Q: What does PET-OMat-S+D3(BJ) (machine-learned potential) give for monoclinic ScAlPAs in Cm?
A: The energy of formation is -0.72 eV/atom.

Q: What does BLYP give for trigonal Ti3Al2Cu in P-3m1 (remark: doubtful: it includes the strain energy of another functional's geometry)?
A: The energy of formation is -0.21 eV/atom.

Q: What does HSE06 hybrid DFT give for tetragonal Zn2Hg2SSe3 in P-42_1m?
A: The energy of formation is -0.57 eV/atom.

Task: estimate the r2SCAN meta-GGA result for trigonal NaSrRhF6 in P312.
Answer: energy of formation -2.92 eV/atom

Q: What does TPSS give for Bi2Ir2O7 pyrochlore (remark: doubtful: it includes the strain energy of another functional's geometry)?
A: The energy of formation is -1.04 eV/atom.

Q: What does PET-OMat-S (machine-learned potential) give for orthorhombic Ti6Nb3FeCo2 in Cmmm?
A: The energy of formation is -0.17 eV/atom.

Task: estimate the DFT (PBEsol) result for KMg2BO3F2 in R32.
Answer: energy of formation -2.80 eV/atom

Q: What does LAK give for IrAu5 in C2/m (remark: doubtful: it includes the strain energy of another functional's geometry)?
A: The energy of formation is 0.25 eV/atom.

Task: estimate the BEEF-vdW result for orthorhombic ZrNiSi3 in Cmmm.
Answer: energy of formation -0.57 eV/atom

Task: estimate the DFT (PBEsol) result for Cu7Ge in Fm-3m.
Answer: energy of formation -0.02 eV/atom

Q: What does DFT-LDA give for orthorhombic RbHg2GaTe4 in I222?
A: The energy of formation is -0.37 eV/atom.

Experimentally, Ni2CuAl (alloy, Pm-3m) has a formation enthalpy of -155.6 kJ/mol (high-temperature direct reaction calorimetry).
Task: estimate the SCAN+rVV10 result for tetragonal Ni2CuAl in P4/mmm.
Answer: energy of formation -0.45 eV/atom

Q: What does HSE06 hybrid DFT give for tetragonal Au2PbSb in P4/mmm?
A: The energy of formation is 0.01 eV/atom.

Task: estimate the r2SCAN meta-GGA result for rhombohedral In2Ga5P6Sb in R3m.
Answer: energy of formation -0.38 eV/atom

Q: What does PET-OMat-S (machine-learned potential) give for ZrScRu in Pmmm?
A: The energy of formation is -0.40 eV/atom.

Q: What does SCAN+rVV10 give for trigonal NbPt3Se6Te2 in P3m1?
A: The energy of formation is -0.56 eV/atom.

Q: What does HSE06 hybrid DFT give for CsAu2PO4 in I-42m (remark: doubtful: it includes the strain energy of another functional's geometry)?
A: The energy of formation is -1.18 eV/atom.

Q: What does N12 give for CaAu4In2 in I4/mmm?
A: The energy of formation is -0.34 eV/atom.

Task: estimate the DFT (PBEsol) result for orthorhombic BaIr2In5 in Immm.
Answer: energy of formation -0.32 eV/atom

Task: estimate the PET-OMAD-S (machine-learned potential) result for hexagonal CaAuBi in P6_3/mmc.
Answer: energy of formation -0.64 eV/atom

Q: What does r2SCAN meta-GGA give for orthorhombic FeCo4Ni3 in Pmm2?
A: The energy of formation is -0.01 eV/atom.

Task: estimate the SevenNet-l3i5 (machine-learned potential) result for monoclinic Cs2CdSnTeSe3 in P2_1.
Answer: energy of formation -0.81 eV/atom

Task: estimate the HSE06 hybrid DFT result for trigonal BAl5N5Sb in P3m1 (remark: doubtful: it includes the strain energy of another functional's geometry).
Answer: energy of formation -0.95 eV/atom

Task: estimate the DFT-LDA result for tetragonal Rb2InBr4Cl in I4mm (remark: doubtful: it includes the strain energy of another functional's geometry).
Answer: energy of formation -1.59 eV/atom

Task: estimate the DFT-LDA result for CoIn8 in P-62m (remark: doubtful: it includes the strain energy of another functional's geometry).
Answer: energy of formation 0.03 eV/atom

Q: What does OFR2 give for trigonal MgCu2Zn3Si2 in P3m1 (remark: doubtful: it includes the strain energy of another functional's geometry)?
A: The energy of formation is 0.07 eV/atom.

Task: estimate the r2SCAN meta-GGA result for orthorhombic CuS2TaO7 in Cmcm (remark: doubtful: it includes the strain energy of another functional's geometry).
Answer: energy of formation -1.62 eV/atom

Task: estimate the r2SCAN meta-GGA result for CaZnOTe in P63mc.
Answer: energy of formation -1.79 eV/atom

Task: estimate the HSE06 hybrid DFT result for monoclinic Na4K2I5Cl in C2/m.
Answer: energy of formation -1.58 eV/atom

Q: What does DFT (PBEsol) give for Co5Fe2 in C2/m?
A: The energy of formation is 0.03 eV/atom.

Q: What does DFT (PBEsol) give for tetragonal ErLa2O4Cl in P4/mmm (remark: not the ground state; doubtful: the run may have ended in a false, metastable or unconverged electronic or spin state)?
A: The energy of formation is -3.22 eV/atom.

Q: What does r2SCAN meta-GGA give for Ti2Pt3Rh3 in R-3m?
A: The energy of formation is -0.85 eV/atom.